| Crystal | Symmetry | Case | Method | Remark | Result | observed |
|---|---|---|---|---|---|---|
| MgSc2Cu | P4/mmm | - | PBEsol | - | calculated density 3.722 g/cm^3; average nearest-neighbor distance 2.872 Å; unit-cell parameter a 3.229 Å; cell length c 7.605 Å; avg. NN distance at the Cu site (8 neighbors) 2.761 Å | - |
| InAg4La | Cmmm, no. 65 | - | HSE06 | - | lowest Γ-point phonon frequency excluding acoustic modes (imaginary reported as negative) 37.18 cm⁻¹ | - |
| Cu2ZrNb | P4mm, no. 99 | - | PBEsol | - | lowest Γ-point phonon frequency excluding acoustic modes (imaginary reported as negative) 134.8 cm⁻¹ | - |
| MgBaSe2 | Cmcm, no. 63 | - | r²SCAN | - | formation energy -1.9 eV per atom | - |
| Al7P2Bi3Sb2 | R3m, no. 160 | - | PBEsol | - | lowest Γ-point phonon frequency excluding acoustic modes (imaginary reported as negative) 23.86 cm⁻¹ | - |
| ordered Ba0.75Ca0.25 | Fm-3m, no. 225 | - | PBEsol | - | formation energy 0.0 eV per atom | - |
| Ga4AsPSb2 | I-4 | +1.5% uniaxial strain along [100] | PET-OMAD-S (machine-learned potential) | - | energy difference ΔE with respect to the unstrained lattice 1.112 meV/atom; axial stress under uniaxial loading (tensile positive) 0.985 GPa | - |
| Ir6ZrHf2Sc3 | C2/m, no. 12 | - | HISS | - | calculated band gap Eg 0.0 eV | - |
| K6AgAuO2 | P-6m2 | - | SevenNet-0 (machine-learned potential) | - | second-order elastic constant C11 12.19 GPa; second-order elastic constant C12 4.05 GPa; second-order elastic constant C13 1.99 GPa; second-order elastic constant C33 34.23 GPa; second-order elastic constant C44 -0.08 GPa | - |
| AlGaAsSb | R3m, no. 160 | +3% [11-20]/[0001] shear strain | PET-OMat-S (machine-learned potential) | - | energy difference ΔE with respect to the unstrained lattice 2.184 meV/atom; shearing stress 0.857 GPa | - |
| mercury(II) cyanamide (HgCN2) | P2_1/c, no. 14 | +3% isotropic strain within the (010) plane | rVV10 | - | energy difference ΔE with respect to the unstrained lattice 5.284 meV/atom; ⟨σ∥⟩ (tension positive) 1.680 GPa | - |
| Zn2Cd2Se2TeS | P1 | - | PET-OMat-S+D3(BJ) (machine-learned potential) | - | formation energy -0.6 eV per atom | - |
| Al2GaN3 | I4/mmm, no. 139 | +1.6% isotropic strain within the (001) plane | LDA+SOC | - | calculated band gap Eg 2.4 eV | Al2GaN3 (alloy, P63mc): band gap = 4.87 eV (film, optical transmittance and reflectance) |
| GaIn3Mg2O8 | R-3m, no. 166 | -2.4% isotropic strain within the (11-20) plane | r²SCAN | - | static dielectric constant κ 9 | - |
| MoNb2Hf | P4/mmm, no. 123 | +1.5% [001]/[100] shear strain | HSE06 | - | density of electronic states g(E) within roughly 0.2 eV on either side of the Fermi level 0.931 states/eV per atom; mean Fermi velocity ⟨vF⟩ 4.712 10⁵ m/s; energy difference ΔE with respect to the unstrained lattice 0.221 meV/atom; shearing stress 0.141 GPa | - |
| Na2KSb | Fm-3m, no. 225 | - | PBEsol+D3(BJ) | - | bulk modulus B0 23 GPa | - |
| tungsten (W) | P6/mmm, no. 191 | - | SevenNet-0 (machine-learned potential) | without LO-TO splitting | highest-frequency Γ mode without LO–TO splitting 128 cm⁻¹ | - |
| In3AlSc4O12 | P-1, no. 2 | - | DD-PBE0 | - | calculated band gap Eg 5.5 eV | - |
| LaLu3O6 | Pmn21 | +1% biaxial strain in the (100) plane | SevenNet-0 (machine-learned potential) | - | volume per atom 13 Å^3/atom | - |
| CaBi2HfO6 | R3 | - | r²SCAN | without LO-TO splitting | highest-frequency Γ mode without LO–TO splitting 659 cm⁻¹ | - |
| BiHgLaO | P4/nmm, no. 129 | - | r²SCAN | - | density of electronic states g(E) within roughly 0.2 eV on either side of the Fermi level 0.133 states/eV per atom | - |
| BiLiK2 | Cmcm, no. 63 | - | MS0 | - | directional harmonic mean hole mass ⟨1/mh*⟩⁻¹ 1.445 m_e | - |
| CdTlSbCl6 | P312, no. 149 | - | PBEsol | - | electron effective mass 1.15 m_e | - |
| TiGe | Pnma | on the lattice of TiSi | HSE06 | - | calculated band gap Eg 0.0 eV | - |